First-principles data

crystal	symmetry	case	functional	remark	result	observed
La2V2O9	C2/m	at 7.5 GPa	PBEsol	-	lattice parameter along the a axis 14.61 Å; lattice parameter b 3.676 Å; cell length c 6.214 Å; density ρ 5.394 g/cm3; average nearest-neighbor distance 1.896 Å; minimum first-shell distance around La 2.250 Å	-
tetragonal tin monoxide	-	+2.4% [001] uniaxial strain, lateral dimensions fixed	LDA	-	lowest optical phonon frequency at Γ (imaginary shown as negative) 114.4 cm⁻¹	-
Cd5S4Se	Cm	-	PBEsol	-	atomic volume 25.5 A^3/atom	-
Fe2Sr3O5	Immm, No. 71	(001)-plane biaxial strain: +0.5%	PBEsol	doubtful	net magnetization 0.50 μB per atom	-
BeSiCO	Amm2, No. 38	-	PBEsol	-	electron band mass 0.29 m₀	-
Ba2LiNaAs2	P-62m, No. 189	-	BLYP	-	hole effective mass (harmonic mean over directions) 0.281 m₀	-
Sn2Pb6Se7Te	Pm, No. 6	-	PET-OMAD-S (machine-learned potential)	-	formation energy from the elements -0.48 eV/atom	-
Mo2Se3Te	P3m1, No. 156	-	r2SCAN+rVV10	doubtful: it includes the strain energy of another functional's geometry	formation energy from the elements -0.61 eV/atom	-
Nb6CN5	C2/m, No. 12	-	PET-OMAD-S (machine-learned potential)	-	lowest optical phonon frequency at Γ (imaginary shown as negative) 100.9 cm⁻¹	-
Ga3B3N5As	Cm, No. 8	uniaxially strained by +1.6% along [100]	PBEsol	-	distance from N to its farthest first-shell neighbor 1.849 Å; ⟨ε_⊥⟩ -0.531 %	-
Nb2SSe2Te	P3m1, No. 156	-	rev-vdW-DF2	-	calculated band gap E_g 0.00 eV	-
WMo3S8	Pmm2	+1% biaxial strain in the (010) plane	LDA	-	electron band mass 0.62 m₀	-
VTaO5	P4/nmm, No. 129	-	PBE	-	formation energy from the elements -2.64 eV/atom	-
TiNbRu4Al2	R-3m	-1% biaxial strain in the (0001) plane	r²SCAN	-	atomic volume 14.1 A^3/atom	-
ZnCoPb2S4	P4/mmm, No. 123	-	r²SCAN	-	electronic density of states near the Fermi level (within about 0.2 eV) 0.404 states/eV per atom; spin polarisation in the vicinity of the Fermi level -75.94 %; maximum local spin moment 1.840 μB	-
AlYInN3	P21, No. 4	-	PET-OMat-S+D3(BJ) (machine-learned potential)	-	lowest optical phonon frequency at Γ (imaginary shown as negative) 112.5 cm⁻¹	-
PbZrO3 (lead zirconate)	Amm2, No. 38	(001)-plane biaxial strain: -1.6%	WC	-	calculated lowest direct band-gap energy E_dir 2.833 eV	-
PbSi2CGe2	Imm2, No. 44	-	PBEsol	-	density ρ 5.569 g/cm3; average nearest-neighbor distance 2.222 Å; lattice parameter along the a axis 3.111 Å; lattice parameter b 3.783 Å; cell length c 21.31 Å; average Pb-site bond length (2 nearest neighbors) 2.440 Å	-
Cu2PbNP	P4/mmm	at 6 GPa	PBE	-	calculated band gap E_g 0.00 eV	-
HfSnSiO6	P2, No. 3	uniaxially strained by +1.5% along [010]	LDA	-	distance from O to its farthest first-shell neighbor 1.920 Å; ⟨ε_⊥⟩ -0.694 %	-
CuZn	R-3m	-	PBEsol	-	formation energy from the elements -0.07 eV/atom	CuZn (Pm-3m): formation enthalpy -23.9 kJ/mol, or -0.124 eV/atom
YAlO3 (yttrium orthoaluminate)	R-3c, No. 167	(0001)-plane biaxial strain: +1%	HSE06@PBE	-	calculated band gap E_g 6.95 eV	-
Al3PAs2	P3m1, No. 156	-	mBJ	-	hole effective mass (harmonic mean over directions) 0.346 m₀	-
α-tungsten disilicide	-	(001)-plane biaxial strain: +1%	PBEsol	-	atomic volume 13.6 A^3/atom	unstrained WSi2 (I4/mmm): volume 13.48 Å³/atom (diffraction)
paraguanajuatite (bismuth selenide)	-	-	LDA	-	atomic volume 27.9 A^3/atom	volume 28.38 Å³/atom (diffraction)
GaIr3	Pm-3m, No. 221	-	rev-vdW-DF2	without LO-TO splitting	highest phonon wavenumber at q = 0 (without LO–TO splitting) 195 cm⁻¹	-
PdSbI	Pca21, No. 29	-4.5% equibiaxial strain in (001), other strain components zero	PBE+D3(BJ)	-	electronic density of states near the Fermi level (within about 0.4 eV) 0.483 states/eV per atom; energy difference ΔE with respect to the unstrained lattice 52.60 meV atom⁻¹; half-trace of the in-plane stress tensor (compression negative) -8.541 GPa	-
GaAl4As4Bi	R3m, No. 160	-	MACE-MPA-0 (machine-learned potential)	-	atomic volume 24.8 A^3/atom	-
SbBNAs	R3m	-	PBE+D3(BJ)	-	calculated band gap E_g 0.00 eV	-
NbMn2TiO8	Cmmm, No. 65	with the lattice vectors of TiV2NbO8	r²SCAN	doubtful: differences from other cells or methods may come from unequal k-meshes, smearings or other settings	maximum local spin moment 2.894 μB	-
ScNbO4 (scandium niobate)	P-4m2, No. 115	-	r²SCAN	doubtful	electron band mass 0.68 m₀	-
Pb4As	I4/mmm, No. 139	-	LDA	-	calculated band gap E_g 0.00 eV	-